Calculated properties

Q: What does optB88-vdW give for the (001) face of Co-Al compound CoAl4 (I4/m) (5.7 Å film) (remark: doubtful: it includes the strain energy of another functional's geometry)?
A: The E_surf is 1.3 J m⁻².

Q: What does DFT-PBEsol give for CdAsP (I2_12_12_1)?
A: The mean P–neighbor distance (4 nearest neighbors) is 2.459 angstrom.

Task: estimate the DFT-PBE result for the (11-20) face of silver bismuth sulphide (AgBiS2) (R-3m) (8.3 Å film).
Answer: calculated minimum direct band gap 1.724 eV

Q: What does HSEsol give for the (001) surface of galena (PbS) (Fm-3m) (12.0 Å film)?
A: The calculated minimum direct band gap is 1.805 eV.
In the lab, bulk PbS (rocksalt, Fm-3m) shows a smallest direct gap of 0.41 eV (300 K, direct).

Task: estimate the optB88-vdW result for the (110) face of gallium orthotantalate (GaTaO4) (I4_1/amd) (9.1 Å film).
Answer: ionization potential 7.8 eV

Q: What does vdW-DF-cx give for a film with its surfaces parallel to the (100) planes of Ta-Mo compound TaMo (about 10 Å thick)?
A: The N(E) within ~0.2 eV of EF is 1.274 states/eV per atom.

Task: estimate the DFT-PBEsol result for the Ni-Cu-Al compound Ni2CuAl3 (Cmmm).
Answer: cell length a 4.081 angstrom, unit-cell edge length b 12.27 angstrom, unit-cell parameter c 2.894 angstrom, density 6.003 g/cm3, mean distance to the closest neighbouring atom 2.481 angstrom and minimum interatomic distance 2.474 angstrom

Q: What does DFT-PBEsol give for Al on the Cd site (AlCd) (site 1 of 2) in cadmium zinc telluride CdZnTe2 (P3m1) (1 in 8)?
A: The calculated largest spacing between adjacent energy levels near the Fermi level is 0.777 eV and the calculated energy of the lowest unoccupied state relative to the highest occupied state is 0.000 eV.

Q: What does DFT-PBEsol give for the (11-20) face of cadmium zinc selenide CdZn4Se5 (R3m) (6.1 Å film)?
A: The calculated energy gap is 1.8 eV.
In the lab, Cd0.2Zn0.8Se (alloy, zincblende, F-43m) shows a band gap of 2.37 eV (film, 300 K, spectroscopic ellipsometry).

Task: estimate the DFT-HSE06 result for a two-dimensional crystal of Hf3S5Te.
Answer: ionization potential 5.5 eV

Task: estimate the DFT-PBE result for a neutral C vacancy (next to 1 Nb and 5 Ta) in Ta2NbC3 (I4/mmm) (30-atom cell, from the pure elements).
Answer: defect formation energy 0.6 eV

Task: estimate the PBE+D3 result for orthorhombic Ag3Sn.
Answer: calculated energy gap 0.0 eV
As measured, it has a band gap of 0 eV (a metal, no gap).

Q: What does DFT-PBEsol give for the Sn5SSe4 (11-20) surface (R-3m) (8.4 Å film)?
A: The E_surf is 0.3 J m⁻².

Q: What does DFT-r2SCAN give for the (110) face of hafnium zirconate (HfZrO4) (I4_1/a) (7.1 Å film)?
A: The CBM depth below vacuum is 1.9 eV.

Task: estimate the DFT-PBEsol result for the (110) face of scandium yttrium nitride ScYN2 (P4/mmm) (7.0 Å film).
Answer: ionization potential 3.2 eV

Task: estimate the DFT-PBEsol result for Pd2GeSi (P2_1).
Answer: minimum interatomic distance 2.429 angstrom

Task: estimate the DFT-PBE result for LiBC5 (Amm2).
Answer: cell length a 3.859 angstrom, unit-cell edge length b 7.639 angstrom and unit-cell parameter c 4.425 angstrom

Q: What does MACE-MPA-0+D3(BJ) (machine-learned potential) give for Ga3B2As4Sb (R3m)?
A: The modulus of rigidity (Hill average) is 24.55 GPa, the polycrystalline Young's modulus (Hill) is 65.73 GPa, the elastic stiffness coefficient c11 is 89.55 GPa, the elastic stiffness coefficient c12 is 36.43 GPa, the elastic stiffness coefficient c13 is 63.27 GPa and the elastic stiffness coefficient c33 is 150.0 GPa.

Task: estimate the vdW-DF-C09 result for the (001) face of lanthanum yttriate (LaYO3) (C2/m) (17.2 Å film).
Answer: CBM depth below vacuum 1.3 eV

Task: estimate the DFT (LDA) result for the (100) face of W-Pt-Ni compound WPtNi (Imm2) (6.8 Å film).
Answer: work function φ 5.2 eV

Q: What does DFT-PBEsol give for the calcium magnesium oxide CaMg3O4 (Pm-3m)?
A: The volume is 11 Å³ per atom.

Q: What does DFT-r2SCAN give for a sheet of β-GaS (P63/mmc) (2 layers)?
A: The CBM depth below vacuum is 3.8 eV.

Q: What does DFT-PBE give for a film with its surfaces parallel to the (110) planes of potassium sodium hydride KNaH2 (about 10 Å thick ({100} on the underlying cubic axes), with Tl for the outermost K)?
A: The CBM depth below vacuum is 1.7 eV.

Q: What does DFT (LDA) give for a two-dimensional crystal of Ga2TeSe (P-3m1) (3 layers)?
A: The calculated minimum direct band gap is 0.623 eV.
As measured, GaTe0.5Se0.5 (alloy, monoclinic, C2/m) has a band gap of 1.8 eV (nanostructure, photoluminescence).